Calculated properties

Formula  Space group  Case  Method  Remark  Result  expt.
Ta2WN3  Cm  -  HSE06  -  mean density of states in a window of roughly ±0.2 eV centred on EF 0.287 states/eV per atom  -
Hf2C  P-31m  -  r2SCAN  -  mean density of states in a window of roughly ±0.2 eV centred on EF 0.804 states/eV per atom  -
Ti8Fe2ZnCd  I4/mmm  -  r2SCAN  -  mean density of states in a window of roughly ±0.4 eV centred on EF 0.704 states/eV per atom  -
SrLa  P4/nmm  -  revTPSS  -  heat of formation 0.08 eV/atom  -
WSn2S2Se4  P3m1  -  HSE06  doubtful: it includes the strain energy of another functional's geometry  heat of formation -0.25 eV/atom  -
MgGeN2  P3m1  -  PBEsol  -  GH 71.62 GPa; modulus of elasticity (Hill average) 183.2 GPa; elastic stiffness c11 251.3 GPa; elastic stiffness c12 96.91 GPa; elastic stiffness c13 67.07 GPa  -
GeSiO4  I41md  +1% uniaxial strain along [110]  PET-OMat-S+D3(BJ) (machine-learned potential)  -  orientation-averaged phonon thermal conductivity at 300 K 26.98 W m⁻¹ K⁻¹; κph(300 K) perpendicular to the c axis 22.83 W m⁻¹ K⁻¹; lattice thermal conductivity in the c direction at 300 K 35.30 W m⁻¹ K⁻¹; average lattice thermal conductivity of the isotopically pure crystal at 300 K 27.81 W m⁻¹ K⁻¹  -
RaSrBiAsO6  R3  -  r2SCAN  -  heat of formation -2.06 eV/atom  -
V2TaSi2  P4/mbm  -  PBEsol  doubtful  ab-plane electron-phonon resistivity at 300 K 79.84 micro-ohm cm; phonon-limited resistivity along the c axis at 300 K 110.6 micro-ohm cm; electron-phonon mass enhancement parameter λ 1.155; average distance an electron travels between collisions at 300 K 1.377 nm  -
Fr2Ga2As2O  C2/m  -  AM05  -  atomic volume 27.4 A^3/atom  -
Zn7P  Fm-3m  on the lattice of Cu7P  r2SCAN  -  mean density of states in a window of roughly ±0.2 eV centred on EF 0.252 states/eV per atom  -
Hf4PtRh  P4/mmm  -  PBEsol  -  in-plane ρλ product 11.06 10⁻¹⁶ Ω m²; ρλ along the c-axis 12.15 10⁻¹⁶ Ω m²; Poisson's ratio νH in the Hill approximation 0.325; isotropic aggregate VP 4.053 km s⁻¹; isotropic aggregate VS 2.063 km s⁻¹; Debye temperature from elastic constants 260.3 K  -
GaAlS3  Cc  under uniaxial strain of +1% in the [001] direction  PBEsol  -  static dielectric constant κ 9.8  -
Tl2SCl6  Immm  -  PET-MAD-S 1.6 (machine-learned potential)  -  lowest optical-branch frequency at the BZ center (negative for an imaginary mode) 38.78 cm^-1  -
ZrTi4VN6  P3m1  -  r2SCAN  -  mean density of states in a window of roughly ±0.4 eV centred on EF 0.472 states/eV per atom  -
Zn4AsPN6  Cm  +2% biaxial strain parallel to (010), zero out-of-plane strain  r2SCAN  without LO-TO splitting  highest Γ-point phonon frequency 913 cm^-1  -
zinc-blende ZnS  -  -  r2SCAN+D4  -  atomic volume 19.3 A^3/atom  volume = 19.09 Å³/atom (diffraction)
MgCd3S3Se  Cm  -  PBEsol  -  atomic volume 25.0 A^3/atom  -
TaPd2  Immm  -  PBEsol  -  atomic volume 15.3 A^3/atom  volume = 15.36 Å³/atom (diffraction)
Ca2CoO3  Immm  -  r2SCAN+rVV10  -  atomic volume 12.1 A^3/atom  Ca2CoO3 (Cm): volume = 19.71 Å³/atom (diffraction)
In2GaAlAs4  P-4m2  -  PET-OMat-S+D3(BJ) (machine-learned potential)  -  heat of formation -0.24 eV/atom  -
CsZnAs  C2/m  -  PBEsol  -  atomic volume 31.7 A^3/atom  -
WAu5  R32  -  PBEsol  -  lowest optical-branch frequency at the BZ center (negative for an imaginary mode) 40.17 cm^-1; ab-plane electron-phonon resistivity at 300 K 106.1 micro-ohm cm; phonon-limited resistivity along the c axis at 300 K 54.58 micro-ohm cm; electron-phonon mass enhancement parameter λ 0.551; average distance an electron travels between collisions at 300 K 2.558 nm  -
La4AsTe3  Cmmm  -  HSE03  -  mean density of states in a window of roughly ±0.2 eV centred on EF 0.428 states/eV per atom  -
ZrAu3  P63/mmc  -  EAM (force field)  -  bulk modulus B0 138 GPa  -
Ba2CdH6  Fm-3m  -  r2SCAN+D3(BJ)  -  lowest optical-branch frequency at the BZ center (negative for an imaginary mode) 96.60 cm^-1; mean electronic dielectric constant ε∞ 5.080; polarization-averaged long-wavelength refractive index 2.254; optical anisotropy Δn (ne − no) 0.000  -
MgZnGeO4  Imma  -  rigid-ion Morse (force field)  -  isotropic aggregate VS 4.089 km s⁻¹; Debye temperature from elastic constants 625.8 K  -
Ti3RuZnCd  I4/mmm  -  PBEsol  -  bulk modulus B0 141 GPa  -
CdHgZn4S2Te4  C222  -  HSE06  -  heat of formation -0.60 eV/atom  -
CsRbCa2Sb2  P4mm  -  r2SCAN  without LO-TO splitting  highest Γ-point phonon frequency 197 cm^-1  -
V3Mo2Ru  P4/mmm  -  PBEsol  -  in-plane ρλ product 6.898 10⁻¹⁶ Ω m²; ρλ along the c-axis 8.067 10⁻¹⁶ Ω m²; Poisson's ratio νH in the Hill approximation 0.340; isotropic aggregate VP 6.467 km s⁻¹; isotropic aggregate VS 3.183 km s⁻¹; Debye temperature from elastic constants 444.4 K  -
SrScRu2Ge2  P4mm  -  PBEsol  -  bulk resistivity at room temperature 76.1 micro-ohm cm  -